DFT results

We ran r2SCAN+rVV10 shifted to the HSE06 gap on monoclinic Tl2UGeTe4 in P2/m and found that its refractive index at long wavelengths is 3.52, its electronic permittivity is 12.4, its refractive index at 589 nm is 3.99, its birefringence at long wavelengths is 0.116, its birefringence at 589 nm is 1.089 and its onset of direct absorption at 1 per μm is 1.56 eV.

When tetragonal KNa4CuO2S in P4/mmm is calculated with DFT (r2SCAN), the field gradient Vzz (O) is 3.78 ×10²¹ V/m², the field gradient's asymmetry (O) is 0.00, the quadrupole coupling size (O) is 2.34 MHz, the highest NQR line (O) is 0.702 MHz, the field gradient Vzz (S) is 3.97 ×10²¹ V/m² and the field gradient's asymmetry (S) is 0.00.

We ran DFT (r2SCAN) on tetragonal BaIr2Ga2 in I4/mmm and found that its volume is 20.6 Å³/atom.

When Cs2CdHfTe4 in Fddd is calculated with r2SCAN+rVV10, the field gradient Vzz (Cs) is 2.82 ×10²¹ V/m², the field gradient's asymmetry (Cs) is 0.24, the quadrupole coupling size (Cs) is 0.234 MHz, the highest NQR line (Cs) is 0.050 MHz, the field gradient Vzz (Cd) is -5.20 ×10²¹ V/m² and the field gradient's asymmetry (Cd) is 0.03.

We ran DFT (r2SCAN) on monoclinic ZnAl in Cm and found that its states at the Fermi level is 0.32 per eV per atom.

When cubic MnPtCuZn in F-43m is calculated with DFT (r2SCAN), the elastic constant (C11) is 153 GPa, the elastic constant (C12) is 151 GPa and the elastic constant (C44) is 90.1 GPa.

When cubic Zr6RuCl15 in Im-3m is calculated with r2SCAN+rVV10, the site moments (Zr) is 0.07 μB and the site moments (Ru) is -0.05 μB.

We ran DFT (r2SCAN) on Sc5Mg2RuIr2 in P4/mbm and found that its width of hyperbolic range is 0.00 eV and its mean interband ε2 from 800 to 2500 nm is 46.

We ran r2SCAN+rVV10 on KCdPS4 in P21/m and found that its hole mass (along b) is 0.49 m_e, its hole mass (along a) is 9.1 m_e and its hole mass (normal to the ab plane) is 44 m_e.

We ran r2SCAN+rVV10 shifted to the HSE06 gap on tetragonal RbTlSnCl4 in I4mm and found that its refractive index at long wavelengths is 2.06, its electronic permittivity is 4.24, its refractive index at 589 nm is 2.38, its birefringence at long wavelengths is 0.128, its birefringence at 589 nm is 0.466 and its onset of direct absorption at 1 per μm is 2.00 eV.

We ran DFT (r2SCAN) on TiTa3Nb2 in Cmmm (remark: metallic, and in good metals electrons carry most of the heat) and found that its bulk over shear modulus is 3.93, its longitudinal sound speed is 4.35 km/s, its transverse sound speed is 1.89 km/s, its mean sound speed is 2.14 km/s, its Debye temperature is 243 K and its minimum lattice thermal conductivity is 0.66 W/(m K).

When hexagonal Nb6MnAs2 in P-62m is calculated with DFT (r2SCAN), the states at the Fermi level is 0.53 per eV per atom.

When triclinic CdBiSb in P-1 is calculated with r2SCAN+rVV10, the states at Fermi level with spin-orbit coupling is 0.34 per eV per atom.

Experiment gives DyFeO3 (Pnma) a volume of 11.31 Å³/atom (293 K, diffraction). We ran r2SCAN+U on DyFeO3 in Pnma and found that its volume is 11.2 Å³/atom.

We ran DFT (r2SCAN) on tetragonal TiGaAl2 in P4/mmm and found that its volume is 15.3 Å³/atom.

When Y6Cu2Al in Immm is calculated with DFT (r2SCAN), the elastic constant (C11) is 86.3 GPa, the elastic constant (C12) is 36.6 GPa, the elastic constant (C13) is 47.1 GPa, the elastic constant (C22) is 98.4 GPa, the elastic constant (C23) is 33.8 GPa and the elastic constant (C33) is 87.5 GPa.

As measured, C10H8I2N2Pd (C2/c) has a volume of 13.17 Å³/atom (293 K, diffraction). We ran r2SCAN+rVV10 on monoclinic C10H8I2N2Pd in C2/c and found that its volume is 12.6 Å³/atom.

In experiments on MnBi (P63/mmc), the volume is 24.50 Å³/atom (diffraction). We ran DFT (r2SCAN) on low-temperature phase MnBi in P6_3/mmc and found that its volume is 24.3 Å³/atom.

We ran r2SCAN+rVV10 on rhombohedral UBr2F in R3m and found that its mean electron mass is 0.91 m_e.

When orthorhombic SrAuSn3 in Cmmm is calculated with DFT (r2SCAN), the permittivity at 633 nm (ε1) is -3.7 and the permittivity at 633 nm (ε2) is 20.

We ran r2SCAN shifted to the HSE06 gap on MgV2O6 in Amm2 and found that its refractive index at long wavelengths is 1.92, its electronic permittivity is 3.67, its refractive index at 589 nm is 1.98, its birefringence at long wavelengths is 0.166, its birefringence at 589 nm is 0.189 and its Abbe number is 20.

We ran DFT (r2SCAN) on ZnSc2S4 in Pnma and found that its field gradient Vzz (Zn) is 1.16 ×10²¹ V/m², its field gradient's asymmetry (Zn) is 0.99, its quadrupole coupling size (Zn) is 3.43 MHz and its highest NQR line (Zn) is 0.908 MHz.

Experimentally, LiTaO3 (R3c) has a refractive index of 2.175 (at 550 nm, in the basal plane, 300 K). Experimentally, LiTaO3 (point group 3m, R3c) has a refractive index of 2.18 (along c, 303 K). We ran r2SCAN shifted to the HSE06 gap on orthorhombic LiTaO3 in Pnma and found that its refractive index at 589 nm (along a) is 2.20, its refractive index at 589 nm (along b) is 2.18 and its refractive index at 589 nm (along c) is 2.17.

We ran r2SCAN+U on monoclinic Ca4FeAl5Si6O24(OH)2 in Pm and found that its electrons per atom (filled shells, Fe 3d) is 5.6, its band centre from the valence band top (filled shells, Fe 3d) is -5.67 eV, its electrons per atom (filled shells, Al 3p) is 0.7, its band centre from the valence band top (filled shells, Al 3p) is -4.49 eV, its electrons per atom (filled shells, H 1s) is 0.4 and its band centre from the valence band top (filled shells, H 1s) is -6.57 eV.